Simulation summary

Calculations on Lu2Te3 (Fddd) with HSE yield a theoretical minimum vertical gap between the valence and conduction bands of 1.10 eV and a theoretical band gap including spin-orbit coupling of 0.74 eV. Calculations on the (20-1) surface of Hf2MnSi2 (C2/m) with r²SCAN yield a surface energy σ of 1.93 J/m². Calculations on a (301)-oriented surface of Hf3 Si2 (No. 127) with GGA-PBEsol yield a surface energy σ of 2.42 J/m². Calculations on sodium thioarsenite (No. 198) with r²SCAN yield a V/N of 22.0 Å3/atom. Measurements on it find a volume of 22.45 Å³/atom (diffraction). With r²SCAN, we obtain for La2 Ni9 Sb1 (No. 65) a bulk modulus B0 of 141 GPa. Calculations on TbBi3Se6 (P21/m) with HSE (remark: 4f levels left out) yield a theoretical minimum vertical gap between the valence and conduction bands of 1.52 eV. Calculations on a (101)-oriented surface of Ba3 Cd1 O1 (No. 140) with r²SCAN+rVV10 yield a surface energy σ of 0.58 J/m². Calculations on CoIr (P-6m2) with r²SCAN yield a maximum local magnetic moment of 2.16 μ_B, a saturation magnetization of 1.17 T, an abs(P(EF)) of 43 % and an energy gain of the FM state over the most stable alternative spin configuration of 47 meV per magnetic atom. Calculations on Ba4Sb4Se11 (Pnnm) with r²SCAN+rVV10 yield a magnetic moment of 0.00 Bohr magnetons per atom. With r²SCAN, we obtain for N4 Sc5 Zr1 (No. 8) a mean surface energy of the equilibrium morphology of 1.44 J/m², an area fraction of the dominant facet family in the Wulff shape of 64 %, a Wulff shape flatness of 1.01, an elongation ratio of the Wulff shape of 1.02 and an E_f of a 5 nm nanoparticle of -1.533 eV per atom. With revTPSS, we obtain for the O(i) defect in ε-nickel nitride a binding energy (BE) of one additional O atom of -0.71 eV, an excess volume of the cell with one added O atom over the pristine cell of 9.5 Å^3 and a net cell magnetic moment change ΔM for one added O atom of 2.17 μ_B. Calculations on interstitial Cu in In3GaO6 (Ia-3) with r²SCAN, against HSE06's band edges yield a min(ET − EV, EC − ET) for the deepest defect level of 1.26 eV. With r²SCAN, we obtain for F6 Hf1 Hg1 (No. 148) a shear modulus μ of 10 GPa and an elastic modulus (E) of 22 GPa. Calculations on Rb1 Ru1 S2 (No. 15) with r²SCAN yield a mass density of 3.91 g/cc, an E_hull (compound itself excluded from the hull) of 54 meV/atom and a cohesive energy per atom of 4.04 eV per atom. Calculations on O12 Sc4 Ti3 (No. 2) with r²SCAN yield a bulk modulus B0 of 188 GPa. With PET-MAD, by classical dynamics, we obtain for TiPd4In3 (I4/mmm) (temperature: 1200) an average coefficient of linear thermal expansion between 300 K and 1200 K from MD simulations using a universal machine-learning potential of 17.2 ppm/°C. With r²SCAN, we obtain for La2Re2Si2C (C2/m) a magnetic moment of 0.00 Bohr magnetons per atom. Calculations on Ge3 Nd6 Se14 (No. 143) with HSE (remark: 4f levels left out) yield a theoretical minimum vertical gap between the valence and conduction bands of 1.88 eV and a theoretical band gap including spin-orbit coupling of 1.74 eV. With vdW-DF3-opt2, we obtain for Ca4 S3 (No. 221) an E_f of -1.92 eV per atom. With r²SCAN, we obtain for hafnium tungstate (No. 15) a STH level depth of 1.97 eV and a stabilisation energy of the self-trapped hole relative to the delocalised hole of 0.648 eV. Calculations on Pd3S8 (R-3) with r²SCAN yield a bulk modulus B0 of 76 GPa. Calculations on AgInS2 (Pna21) with DD-r²SCANH with spin-orbit coupling yield a theoretical E_gap of 1.91 eV. In the lab, it shows a band gap of 2.01 eV (10 K, photoluminescence). With r²SCAN, we obtain for the H(i) defect in L12 LaPd3 a binding energy (BE) of one additional H atom of 0.19 eV, an excess volume of the cell with one added H atom over the pristine cell of 3.8 Å^3 and a net cell magnetic moment change ΔM for one added H atom of 0.00 μ_B. Calculations on Pb1 Te4 Y5 (No. 87) with r²SCAN yield a mass density of 6.48 g/cc, an E_hull (compound itself excluded from the hull) of 8 meV/atom, a cohesive energy per atom of 4.67 eV per atom and a DOS at the Fermi level of 0.44 per eV per atom. Calculations on Ga1 Ge2 La1 O7 (No. 14) with HSE yield a theoretical E_gap of 4.94 eV. Calculations on CaTiTeO6 (P312) with HSE yield an E_f of -2.31 eV per atom. Calculations on layered perovskite strontium pyroniobate (No. 36) with derived from HSE06, and from the study of self-trapping (r²SCAN, with the carrier's self-interaction removed), with any spin-orbit correction yield a theoretical energy gap, corrected for any spin-orbit coupling, minus the depth of the self-trapped electron state below the CBM of 3.33 eV. With HSE, we obtain for Ti3SnO7 (P21) a theoretical E_gap of 2.44 eV. With r²SCAN, we obtain for Cu3 Sc1 Se3 (No. 148) a mass density of 6.07 g/cc, an E_hull (compound itself excluded from the hull) of 24 meV/atom and a cohesive energy per atom of 4.11 eV per atom. Measurements on Cu3 Sc1 Se3 (trigonal, P-3) find a density of 6.5 g/cm³ (X-ray). With r²SCAN+rVV10, we obtain for Ga4SnSb2Te (I-42m) a mass density of 5.50 g/cc, an E_hull (compound itself excluded from the hull) of 20 meV/atom and a cohesive energy per atom of 3.13 eV per atom. Calculations on the Fe(i) defect in Al1 In1 O3 (No. 194) with the study of a defect (r²SCAN, against HSE06's band edges) yield a defect formation energy E_f (EF at midgap, most favorable chemical potentials) of 3.04 eV and an energy to form the interstitial from its elemental reservoir at a mid-gap Fermi level of 3.04 eV. With r²SCAN, we obtain for Ag5 Cd1 Li2 (No. 55) a magnetic moment of 0.00 Bohr magnetons per atom.